Relaxed structures from a DFT study of Fe on W's site in WS2 (P63/mmc)

They can include metastable forms and reference structures, such as a clean host or a free molecule. Learned potentials proposed many of the starting structures, and made any amorphous part.

A periodic cell (FeS36W17, net moment 2 μB), relaxed in DD-RSH-CAM with forces of up to 0.20 eV/Å left:
54
Lattice="9.5115 0 0 4.7557 8.2372 0 0 0 12.4942" pbc="T T T"
S 1.611 0.882 1.571
S 4.762 0.907 1.56
S 7.923 0.903 1.583
S 3.151 3.646 1.587
S 6.352 3.654 1.585
S 9.504 3.736 1.558
S 4.756 6.398 1.579
S 7.933 6.421 1.559
S 11.094 6.423 1.561
W 3.189 1.79 3.123
W 6.315 1.804 3.124
Fe 9.506 1.858 3.124
W 4.746 4.561 3.123
W 7.928 4.62 3.124
W 11.08 4.617 3.123
W 6.36 7.295 3.123
W 9.512 7.327 3.123
W 12.661 7.297 3.122
S 1.61 0.881 4.675
S 4.761 0.906 4.687
S 7.922 0.903 4.664
S 3.151 3.646 4.659
S 6.352 3.654 4.662
S 9.504 3.736 4.689
S 4.756 6.398 4.667
S 7.933 6.42 4.687
S 11.095 6.423 4.685
S 3.171 1.83 7.821
S 6.341 1.829 7.821
S 9.512 1.831 7.82
S 4.755 4.576 7.821
S 7.926 4.576 7.821
S 11.096 4.576 7.821
S 6.34 7.322 7.821
S 9.511 7.322 7.822
S 12.683 7.323 7.821
W 1.589 0.92 9.37
W 4.761 0.92 9.371
W 7.932 0.92 9.37
W 3.175 3.665 9.37
W 6.346 3.665 9.37
W 9.516 3.666 9.37
W 4.76 6.411 9.371
W 7.93 6.41 9.37
W 11.102 6.411 9.37
S 3.17 1.83 10.921
S 6.342 1.83 10.92
S 9.512 1.831 10.92
S 4.755 4.575 10.92
S 7.926 4.576 10.919
S 11.097 4.576 10.919
S 6.341 7.322 10.92
S 9.511 7.321 10.918
S 12.682 7.322 10.919

A periodic cell (FeS36W17, net moment 2 μB), relaxed in HSE06:
54
Lattice="9.5115 0 0 4.7557 8.2372 0 0 0 12.4942" pbc="T T T"
S 1.613 0.901 1.537
S 4.757 0.922 1.538
S 7.903 0.915 1.542
S 9.5 3.718 1.542
S 7.931 6.426 1.531
S 11.087 6.428 1.536
S 3.15 3.666 1.556
S 6.346 3.67 1.554
S 4.752 6.427 1.552
W 3.177 1.81 3.089
W 6.319 1.819 3.091
Fe 9.513 1.84 3.083
W 4.744 4.583 3.09
W 7.929 4.62 3.091
W 11.069 4.617 3.091
W 6.367 7.325 3.087
W 9.507 7.335 3.09
W 12.647 7.329 3.087
S 1.608 0.903 4.635
S 4.755 0.922 4.641
S 7.904 0.917 4.633
S 3.15 3.665 4.624
S 6.345 3.67 4.627
S 9.5 3.72 4.641
S 4.752 6.429 4.625
S 7.93 6.428 4.648
S 11.09 6.43 4.642
S 3.176 1.822 7.79
S 6.346 1.822 7.789
S 9.517 1.822 7.789
S 4.761 4.568 7.789
S 7.931 4.568 7.789
S 11.101 4.567 7.789
S 6.346 7.314 7.79
S 9.516 7.314 7.791
S 12.688 7.314 7.789
W 1.595 0.911 9.337
W 4.765 0.912 9.337
W 7.936 0.911 9.337
W 3.18 3.657 9.336
W 6.351 3.657 9.336
W 9.521 3.657 9.336
W 4.765 6.403 9.337
W 7.935 6.402 9.336
W 11.107 6.402 9.336
S 3.175 1.822 10.884
S 6.347 1.822 10.884
S 9.517 1.822 10.884
S 4.761 4.567 10.883
S 7.931 4.567 10.883
S 11.102 4.568 10.883
S 6.346 7.314 10.883
S 9.517 7.313 10.882
S 12.687 7.314 10.883

A periodic cell (FeS36W17, charge -1, net moment 3 μB), relaxed in HSE06:
54
Lattice="9.5115 0 0 4.7557 8.2372 0 0 0 12.4942" pbc="T T T"
S 1.656 0.869 1.562
S 4.777 0.914 1.565
S 7.924 0.921 1.591
S 3.14 3.652 1.591
S 6.322 3.676 1.573
S 9.502 3.695 1.58
S 4.755 6.432 1.59
S 7.944 6.4 1.558
S 11.091 6.421 1.566
W 3.198 1.789 3.12
Fe 9.562 1.81 3.119
W 6.317 1.851 3.12
W 4.736 4.581 3.12
W 7.887 4.593 3.12
W 11.056 4.613 3.12
W 6.394 7.297 3.12
W 9.515 7.32 3.12
W 12.645 7.327 3.12
S 7.925 0.92 4.649
S 3.14 3.652 4.649
S 1.656 0.869 4.678
S 4.777 0.913 4.676
S 6.322 3.675 4.668
S 9.503 3.695 4.66
S 4.755 6.431 4.65
S 7.944 6.399 4.683
S 11.091 6.42 4.675
S 3.17 1.831 7.819
S 6.341 1.831 7.819
S 9.511 1.831 7.818
S 4.753 4.577 7.82
S 7.926 4.576 7.819
S 11.095 4.577 7.819
S 6.34 7.322 7.82
S 9.511 7.324 7.82
S 12.681 7.324 7.819
W 1.589 0.92 9.367
W 4.76 0.921 9.368
W 7.93 0.921 9.367
W 3.173 3.665 9.367
W 6.344 3.666 9.367
W 9.515 3.665 9.367
W 4.758 6.412 9.367
W 7.929 6.41 9.367
W 11.101 6.411 9.367
S 3.169 1.831 10.916
S 6.341 1.831 10.915
S 9.511 1.831 10.916
S 4.753 4.577 10.915
S 7.926 4.575 10.915
S 11.096 4.576 10.915
S 6.34 7.322 10.915
S 9.512 7.322 10.914
S 12.681 7.324 10.915

A periodic cell (FeS36W17, charge -4, net moment 6 μB), relaxed in HSE06:
54
Lattice="9.5115 0 0 4.7557 8.2372 0 0 0 12.4942" pbc="T T T"
S 1.602 0.925 1.588
S 4.763 0.934 1.557
S 7.915 0.927 1.589
S 3.164 3.68 1.59
S 6.346 3.687 1.589
S 9.512 3.711 1.584
S 4.763 6.427 1.588
S 7.934 6.435 1.582
S 11.096 6.441 1.562
W 3.204 1.835 3.126
W 6.302 1.847 3.126
Fe 9.508 1.859 3.134
W 4.752 4.593 3.126
W 7.921 4.62 3.126
W 11.097 4.633 3.125
W 6.354 7.322 3.128
W 9.515 7.348 3.126
W 12.663 7.307 3.127
S 1.607 0.922 4.67
S 4.763 0.932 4.694
S 7.912 0.924 4.668
S 3.163 3.68 4.662
S 6.346 3.687 4.663
S 9.512 3.715 4.671
S 4.763 6.426 4.667
S 7.935 6.435 4.671
S 11.096 6.439 4.689
S 6.356 1.823 7.815
S 9.51 1.828 7.826
S 3.166 1.865 7.826
S 7.923 4.518 7.785
S 4.768 4.583 7.834
S 11.086 4.588 7.832
S 6.365 7.33 7.844
S 12.681 7.317 7.827
S 9.477 7.341 7.858
W 7.933 0.913 9.377
W 1.601 0.963 9.376
W 4.764 0.991 9.378
W 6.368 3.64 9.378
W 3.173 3.682 9.377
W 9.493 3.656 9.378
W 7.925 6.284 9.377
W 4.766 6.417 9.377
W 11.092 6.418 9.377
S 6.358 1.822 10.941
S 9.511 1.827 10.928
S 3.164 1.865 10.929
S 4.767 4.583 10.92
S 11.087 4.589 10.922
S 6.366 7.33 10.909
S 9.478 7.339 10.896
S 12.681 7.316 10.926
S 7.924 4.518 10.97

A periodic cell (FeS36W17, charge +1, net moment 1 μB), relaxed in DD-RSH-CAM with forces of up to 0.11 eV/Å left:
54
Lattice="9.5115 0 0 4.7557 8.2372 0 0 0 12.4942" pbc="T T T"
S 1.621 0.876 1.567
S 4.757 0.905 1.564
S 7.913 0.908 1.575
S 3.153 3.65 1.587
S 6.346 3.658 1.581
S 9.505 3.722 1.563
S 4.755 6.41 1.584
S 7.936 6.415 1.56
S 11.095 6.421 1.563
W 3.191 1.797 3.125
W 6.314 1.81 3.118
Fe 9.516 1.835 3.123
W 4.747 4.569 3.123
W 7.924 4.611 3.122
W 11.078 4.612 3.122
W 6.371 7.301 3.124
W 9.513 7.323 3.123
W 12.651 7.307 3.127
S 1.63 0.879 4.684
S 4.765 0.909 4.682
S 7.916 0.904 4.67
S 3.152 3.653 4.66
S 6.344 3.657 4.662
S 9.498 3.717 4.679
S 4.756 6.412 4.665
S 7.937 6.414 4.686
S 11.088 6.418 4.684
S 3.169 1.833 7.824
S 6.343 1.829 7.825
S 9.511 1.832 7.825
S 4.754 4.577 7.825
S 7.925 4.576 7.825
S 11.097 4.577 7.827
S 6.339 7.321 7.825
S 9.511 7.32 7.827
S 12.681 7.323 7.826
W 1.59 0.921 9.37
W 4.762 0.922 9.368
W 7.933 0.921 9.37
W 3.176 3.666 9.37
W 6.347 3.667 9.369
W 9.517 3.666 9.371
W 4.762 6.413 9.371
W 7.929 6.411 9.37
W 11.103 6.412 9.373
S 3.171 1.83 10.914
S 6.341 1.829 10.914
S 9.511 1.83 10.916
S 4.755 4.575 10.915
S 7.924 4.575 10.916
S 11.098 4.574 10.917
S 6.34 7.321 10.916
S 9.51 7.322 10.914
S 12.682 7.324 10.916

A periodic cell (FeS36W17, net moment 2 μB), relaxed in DD-RSH-CAM with forces of up to 0.35 eV/Å left:
54
Lattice="9.5115 0 0 4.7557 8.2372 0 0 0 12.4942" pbc="T T T"
S 1.619 0.897 1.53
S 4.759 0.919 1.529
S 7.899 0.914 1.532
S 9.498 3.72 1.54
S 4.753 6.424 1.547
S 7.935 6.426 1.527
S 11.087 6.43 1.529
S 3.147 3.668 1.553
S 6.345 3.673 1.552
W 3.193 1.812 3.089
W 6.308 1.822 3.09
Fe 9.511 1.809 3.082
W 4.739 4.582 3.09
W 7.922 4.627 3.094
W 11.077 4.626 3.092
W 6.368 7.318 3.086
W 9.509 7.336 3.09
W 12.647 7.322 3.085
S 1.611 0.902 4.638
S 4.758 0.918 4.65
S 7.904 0.921 4.639
S 3.148 3.667 4.628
S 6.343 3.672 4.63
S 9.499 3.729 4.649
S 4.752 6.427 4.627
S 11.091 6.434 4.649
S 7.933 6.431 4.653
S 3.175 1.822 7.787
S 6.346 1.822 7.787
S 9.517 1.822 7.787
S 4.76 4.568 7.787
S 7.931 4.568 7.786
S 11.101 4.568 7.786
S 6.345 7.314 7.787
S 9.516 7.314 7.788
S 12.687 7.315 7.787
W 1.595 0.911 9.337
W 4.765 0.912 9.337
W 7.936 0.912 9.336
W 3.18 3.657 9.336
W 6.351 3.657 9.336
W 9.521 3.658 9.336
W 4.765 6.403 9.337
W 7.935 6.402 9.336
W 11.107 6.403 9.336
S 3.174 1.822 10.886
S 6.347 1.823 10.886
S 9.516 1.823 10.886
S 4.76 4.567 10.886
S 7.931 4.567 10.886
S 11.101 4.568 10.886
S 6.346 7.314 10.886
S 9.516 7.313 10.885
S 12.686 7.314 10.886
